zirconium titanium oxide (Zr3TiO8) (P-4m2, No. 115), at 2.5 GPa
functional: GGA-PBEsol
V/N: 10.6 Å3/atom

La3Pt2 (R-3)
functional: BLYP
V/N: 29.6 Å3/atom

KZnAs (P63mc)
functional: PET-OMat-S (machine-learned potential)
V/N: 30.0 Å3/atom
experiment: KZnAs (P63/mmc): volume = 26.43 Å³/atom (diffraction)

indium gallium arsenide (In2Ga3As5) (R3m, No. 160), biaxially strained by +0.75% in the (0001) plane
functional: GGA-PBEsol
V/N: 25.1 Å3/atom

PbSi3C2Ge2 (Pm)
functional: GFN1-xTB (tight binding)
V/N: 17.9 Å3/atom

zincblende InP
functional: GGA-PBE
V/N: 26.5 Å3/atom
experiment: volume = 25.41 Å³/atom (diffraction)

strontium zirconium tin oxide (Sr2ZrSnO6) (P4/mmm, No. 123), at 6 GPa
functional: GGA-PBEsol
V/N: 13.3 Å3/atom

indium aluminum antimonide (InAl2Sb3) (P3m1, No. 156)
functional: optB88-vdW
V/N: 32.5 Å3/atom

O4SiZr (Cmmm, No. 65)
functional: PET-OMAD-S (machine-learned potential)
V/N: 10.3 Å3/atom
experiment: O4SiZr (I41/amd): volume = 10.86 Å³/atom (diffraction)

AlAsNSb (R3m, No. 160)
functional: rSCAN
V/N: 20.5 Å3/atom

Ge2HfSi2Ti (C2, No. 5), uniaxial strain ε = -1.6% along [001]
functional: r2SCAN meta-GGA
V/N: 15.7 Å3/atom

lithium gold germanide (Li2AuGe) (F-43m, No. 216)
functional: PBE+D3(BJ)
V/N: 14.3 Å3/atom
experiment: volume = 14.68 Å³/atom (diffraction)

intermetallic ZnTiSn (P63/mmc, No. 194)
functional: GGA-PBE
V/N: 18.2 Å3/atom

In4OTe5 (Cm, No. 8)
functional: GGA-PBEsol
V/N: 33.8 Å3/atom

intermetallic MnIrIn2 (Fm-3m, No. 225), at 3 GPa
functional: PET-OMat-S (machine-learned potential)
V/N: 17.1 Å3/atom

hafnium titanium carbide (Hf2TiC3) (P-3m1, No. 164), biaxially strained by -0.75% in the (0001) plane
functional: PET-OMAD-S (machine-learned potential)
V/N: 11.4 Å3/atom

N4Si2Zr (Cc, No. 9)
functional: GFN1-xTB (tight binding)
V/N: 11.7 Å3/atom

Si5GeN8 (Pm)
functional: r2SCAN meta-GGA
V/N: 10.7 Å3/atom

InPNi2O6 (R3)
functional: GGA-PBEsol
V/N: 9.6 Å3/atom

potassium iodide (KI) (Fm-3m, No. 225)
functional: GGA-PBE
V/N: 45.8 Å3/atom
experiment: volume = 43.78 Å³/atom (diffraction)

Cd4SSeTe2 (P3m1, No. 156), uniaxial strain ε = +2% along [0001]
functional: optB88-vdW
V/N: 32.3 Å3/atom

Mg2STe (P-4m2, No. 115)
functional: GGA-PBE
V/N: 28.2 Å3/atom

lithium nickel oxide (LiNiO2) (P-4m2, No. 115)
functional: GGA-PBEsol
V/N: 9.8 Å3/atom

gallium indium nitride (Ga2InN3) (P3m1, No. 156)
functional: PET-OMAD-S (machine-learned potential)
V/N: 12.7 Å3/atom

Hg6SeTe6Zn (R3m, No. 160), uniaxial strain ε = +1% along [0001]
functional: optB88-vdW
V/N: 34.9 Å3/atom

perovskite EuO3Ti (Pm-3m, No. 221), biaxially strained by +0.5% in the (001) plane
functional: SevenNet-l3i5 (machine-learned potential)
V/N: 12.3 Å3/atom
experiment: unstrained EuO3Ti (Pm-3m): volume = 11.91 Å³/atom (diffraction)

AsBaPSn2 (P4mm, No. 99)
functional: r2SCAN meta-GGA
V/N: 34.1 Å3/atom

VSiCSn (P3m1)
functional: rev-vdW-DF2
V/N: 16.0 Å3/atom

HfO4Si (Cmmm, No. 65), biaxially strained by -1.2% in the (100) plane
functional: PET-MAD-S 1.6 (machine-learned potential)
V/N: 9.9 Å3/atom
experiment: unstrained HfO4Si (I41/amd): volume = 10.73 Å³/atom (diffraction)

Mg3Zn3SSe5 (Cm)
functional: PET-OMAD-S (machine-learned potential)
V/N: 23.6 Å3/atom

niobium vanadium carbide (NbVC) (P3m1, No. 156)
functional: vdW-DF-C09
V/N: 12.3 Å3/atom

cubic antiperovskite OPbSr3
functional: MACE-MPA-0 (machine-learned potential)
V/N: 28.0 Å3/atom
experiment: volume = 27.32 Å³/atom (diffraction)